TPSSh gives trigonal ordered Ga$_{0.5}$Al$_{0.5}$As$_{0.5}$Sb$_{0.5}$ (P3m1) (pressurized to 6 GPa) a computed energy band gap of 1.04 eV.
HISS gives WCrB2 (Amm2) an atomic volume of 9.1 Å^3/atom.
HSE predicts that trigonal BaCu$_2$Se$_2$ (barium copper selenide) (P$\bar{3}$m1) has a formation energy of -1.04 eV atom⁻¹.
DFT-LDA gives tetragonal ordered AuMg$_{0.5}$Zn$_{0.5}$ (P4/mmm) (remark: without LO-TO splitting) a top zone-centre optical mode of 275 cm^-1.
GGA-PBEsol gives monoclinic LiHClBr (Cm) a static dielectric constant ε$_0$ of 5.1.
GGA-PBEsol predicts that orthorhombic Cu$_2$SnTe$_3$ (copper tin telluride) (Imm2) (pressurized to 3 GPa) has a lowest optical-branch frequency at the BZ center (negative for an imaginary mode) of 39.84 cm^-1.
GGA-PBEsol gives orthorhombic ordered ScNbSn$_{0.5}$Ge$_{0.5}$ (Imma) an atomic volume of 19.8 Å^3/atom.
GGA-PBEsol predicts that orthorhombic Ag-Ta-Pt compound AgTaPt$_2$ (Pmm2) has a lowest optical-branch frequency at the BZ center (negative for an imaginary mode) of 74.52 cm^-1, an electron-phonon coupling constant λ of 0.422 and an electronic mean free path ℓ at 300 K of 6.986 nm.
HSE predicts that orthorhombic Sr$_2$CdSb$_2$ (strontium cadmium antimonide) (Cmc2$_1$) (uniaxial ε_[001] = +1%, ε$_⊥$ = 0) (remark: without LO-TO splitting) has a top zone-centre optical mode of 149 cm^-1.
HISS predicts that monoclinic BaSr$_5$S$_2$Se$_4$ (C2/m) has a reciprocal of the direction-averaged inverse hole effective mass of 0.537 m0, a Voigt–Reuss–Hill shear modulus of 30.27 GPa, an isotropic Young's modulus in the Voigt–Reuss–Hill (VRH) scheme of 74.71 GPa, a highest Γ-point phonon frequency of the simulation cell of 205.6 cm^-1, an alloy formation enthalpy from the Immm parent compounds Ba$_3$SSe$_2$ and Sr$_3$SSe$_2$ of 9.413 meV per atom and a Poisson's ratio (Voigt–Reuss–Hill average) of 0.234.
HSE gives hexagonal iridium monoboride (IrB) (P6$_3$/mmc) a near-Fermi-level density of states (DOS, window half-width ≈ 0.2 eV) of 0.112 states/eV per atom.
HSE predicts that monoclinic ordered Ba$_2$AsCl$_{0.5}$Br$_{0.5}$ (P2/m) has an atomic volume of 38.1 Å^3/atom.
HSE06+D3(BJ) gives rhombohedral SbN$_9$ (R$\bar{3}$) an atomic volume of 14.5 Å^3/atom.
GGA-PBEsol predicts that trigonal Al$_6$P$_2$AsSb$_3$ (P3m1) has a Debye temperature Θ$_D$ from the average sound velocity of 346.2 K.
SCAN+rVV10 predicts that tetragonal trisodium phosphate (Na$_3$PO$_4$) (I$\bar{4}$2m) has a formation energy of -2.43 eV atom⁻¹. In experiments on Na3PO4 (tetragonal, P-421c), the formation enthalpy is -1917 kJ/mol (298 K).
r²SCAN gives tetragonal MoGeSi (I4mm) a near-Fermi-level density of states (DOS, window half-width ≈ 0.2 eV) of 0.084 states/eV per atom.
r²SCAN predicts that Al2Ga2Sb3As (P3m1) has a formation energy of -0.30 eV atom⁻¹.
r²SCAN gives hexagonal TaSi$_2$C$_3$ (P6$_3$mc) a computed energy band gap of 0.00 eV.
r²SCAN gives orthorhombic La$_2$Ni$_3$PdAs$_4$ (lanthanum nickel palladium arsenide) (C222) a volumetric mass density of 7.997 g/cc, a mean NN distance of 2.538 Å, an a-axis length of 5.929 Å, a b lattice parameter of 10.15 Å, a lattice parameter c of 5.935 Å and a mean Ni–neighbor distance (4 nearest neighbors) of 2.387 Å.
r²SCAN gives monoclinic NaYAs$_2$O$_7$ (C2) (uniaxial ε_[100] = +2%, ε$_⊥$ = 0) a mean NN distance of 1.789 Å and a maximum first-shell bond length around arsenic of 1.768 Å.
r2SCAN+D3(BJ)-ATM predicts that tetragonal Ag-Cd compound AgCd (P4/mmm) has an atomic volume of 18.4 Å^3/atom. When AgCd (Pm-3m) is measured, the volume is 18.46 Å³/atom (diffraction).
AM05 gives tetragonal V-Mo-Au compound V$_2$MoAu (P4/mmm) (lattice fixed to that of Ti$_2$MoAu) a near-Fermi-level density of states (DOS, window half-width ≈ 0.2 eV) of 1.211 states/eV per atom and an average Fermi velocity of 2.486 10⁵ m/s.
r2SCAN+D3(BJ) gives CuCN (P6mm) (remark: doubtful: it relaxed to a cell whose proportions differ from the given one's by over 8%) an atomic volume of 14.8 Å^3/atom.
HSEsol gives cubic Sc$_6$Ga$_2$O (scandium gallium oxide) (Fm$\bar{3}$m) (lattice fixed to that of Sc$_6$Al$_2$O) a computed energy band gap of 0.00 eV.